When CuCNS (P63mc) (+1.8% shear strain between [0001] and [1-100]) is calculated with PBEsol, the computed band gap is 1.87 eV. As measured, unstrained CuCNS (P63mc) has a band gap of 3.6 eV.
When NaAlSiSe4 (No. 82) is calculated with HSE06, the lowest optical phonon frequency at Γ (imaginary shown as negative) is 62.94 cm^-1.
When InGa2SbAs2 (No. 44) is calculated with PBEsol, the Debye temperature from elastic constants is 262.6 K.
When W3Zn2CdMg6 (No. 69) is calculated with PBEsol, the volume is 17.0 Å³/atom.
When W4Al3 (No. 139) is calculated with PBEsol (remark: without LO-TO splitting), the ω_max(Γ) is 375 cm^-1.
When Pd2AuZn3 (No. 123) is calculated with rSCAN (remark: doubtful: it relaxed to a cell whose proportions differ from the given one's by over 8%), the average DOS within approximately ±0.2 eV of the Fermi level is 0.302 states/eV per atom.
We ran PBEsol on SrZnSb (C2/m) and found that its formation energy is -0.65 eV atom⁻¹.
When RbKNaSb (No. 216) is calculated with PBEsol, the compression modulus is 17 GPa.